DFT results

compound; symmetry; case; functional; remark; result; lab value
HgGa4Sb4Te; R3m; +1% uniaxial strain along [11-20]; r²SCAN; doubtful: the gap is so narrow that the bands may be crossed or inverted; calculated band gap E_g 0.09 eV; -
Ni2Cd3; P-3m1; -; PET-OMat-S (machine-learned potential); -; "VRH shear modulus G 23.64 GPa; E_VRH 64.92 GPa; single-crystal elastic constant C11 115.9 GPa; single-crystal elastic constant C12 84.14 GPa; single-crystal elastic constant C13 51.64 GPa; single-crystal elastic constant C33 159.3 GPa"; -
Co3NiRu4; Im-3m; -; r²SCAN; -; volume 12.7 Å^3/atom; -
B20 RuGe; P213; +1.5% biaxial strain in the (111) plane; GGA-PBEsol; -; lowest optical-branch frequency at the BZ center (negative for an imaginary mode) 115.7 cm-1; -
Ni3CuAl2; P4/mmm; -; MACE-MPA-0 (machine-learned potential); -; "VRH shear modulus G 55.20 GPa; E_VRH 148.7 GPa; single-crystal elastic constant C11 180.8 GPa; single-crystal elastic constant C12 158.4 GPa; single-crystal elastic constant C13 144.3 GPa; single-crystal elastic constant C33 205.1 GPa"; -
monoclinic HfO2; P21/c; -; r2SCAN+D3(BJ)-ATM; -; volume 11.5 Å^3/atom; volume = 11.53 Å³/atom (diffraction)
Y2TiNbGe2; P-4m2; on the lattice of Sc2TiNbGe2; r²SCAN; -; "ab-plane ρ × λ 15.44 10⁻¹⁶ Ω m²; out-of-plane (c-axis) ρλ product 48.02 10⁻¹⁶ Ω m²"; -
La2LuAlO6; R-3; -; GGA-PBEsol; -; heat of formation -3.42 eV atom⁻¹; -
PdNiO2; R-3m; -; WC; -; lowest optical-branch frequency at the BZ center (negative for an imaginary mode) 141.8 cm-1; -
AgSbO2; C2/c; on the lattice of NaSbO2; GGA-PBEsol; doubtful; "orientationally averaged electronic relative permittivity ε_r,∞ 7.345; polarization-averaged long-wavelength refractive index 2.710"; -
NaLiCdO2; P3m1; +1.5% biaxial strain in the (11-20) plane; r²SCAN; -; "lowest optical-branch frequency at the BZ center (negative for an imaginary mode) 117.1 cm-1; orientationally averaged electronic relative permittivity ε_r,∞ 3.885; polarization-averaged long-wavelength refractive index 1.971"; -
Cs2Na2HgSb2; R-3m; on the lattice of Cs2Na2HgAs2; BLYP+D3(BJ); -; lowest optical-branch frequency at the BZ center (negative for an imaginary mode) 24.07 cm-1; -
manganese metal; R-3m; at 10 GPa; HSE; -; "electronic density of states near the Fermi level (within about 0.2 eV) 0.815 states/eV per atom; ⟨v_F⟩ 3.978 10⁵ m/s"; -
chalcopyrite AgGaSe2; I-42d; -; evGW0@r2SCAN; -; calculated minimum direct band gap 1.373 eV; band gap = 1.8 eV (chalcopyrite, 298 K)
Pd2Ga2Ge; P-3m1; -; GGA-PBEsol; -; "ab-plane ρ × λ 11.89 10⁻¹⁶ Ω m²; out-of-plane (c-axis) ρλ product 23.44 10⁻¹⁶ Ω m²; isotropic Poisson ratio (VRH) 0.364; aggregate compressional wave velocity V_P 4.515 km s⁻¹; aggregate shear-wave velocity V_S 2.085 km s⁻¹; Debye temperature Θ_D from the average sound velocity 275.7 K"; -
Ba2SeS2; Cmc2_1; -; GGA-PBEsol; -; "aggregate shear-wave velocity V_S 1.911 km s⁻¹; Debye temperature Θ_D from the average sound velocity 207.3 K"; -
CrMo; Fd-3m; -; r²SCAN; -; bulk modulus B 268 GPa; -
Ti2NbAl3; P-6m2; -; MACE-MPA-0 (machine-learned potential); -; heat of formation -0.25 eV atom⁻¹; -
delafossite AgAlO2; R-3m; +2.4% biaxial strain in the (10-10) plane; TM; -; volume 11.4 Å^3/atom; unstrained AgAlO2 (P63/mmc): volume = 11.09 Å³/atom (diffraction)
Pb2Hg2ZnS5; I-4m2; -; HSE; -; calculated band gap E_g 1.40 eV; -
Sr3La4O9; R32; -; MACE-MPA-0 (machine-learned potential); -; heat of formation -3.23 eV atom⁻¹; -
CrB-type VB; Cmcm; +1.2% biaxial strain in the (100) plane; r²SCAN; -; "first-shell B bond distance (max.) 1.803 angstrom; lattice strain Δd/d_0 of the (100) planes -0.606 %"; -
rock-salt barium monoxide; Fm-3m; +2.4% uniaxial strain along [001]; rigid-ion Morse (force field); -; "energy difference ΔE with respect to the unstrained lattice 4.538 meV per atom; uniaxial stress (tension positive) 2.782 GPa"; -
InGa3AlN5; R3m; +0.8% biaxial strain in the (0001) plane; GGA-PBEsol; -; lowest optical-branch frequency at the BZ center (negative for an imaginary mode) 67.67 cm-1; -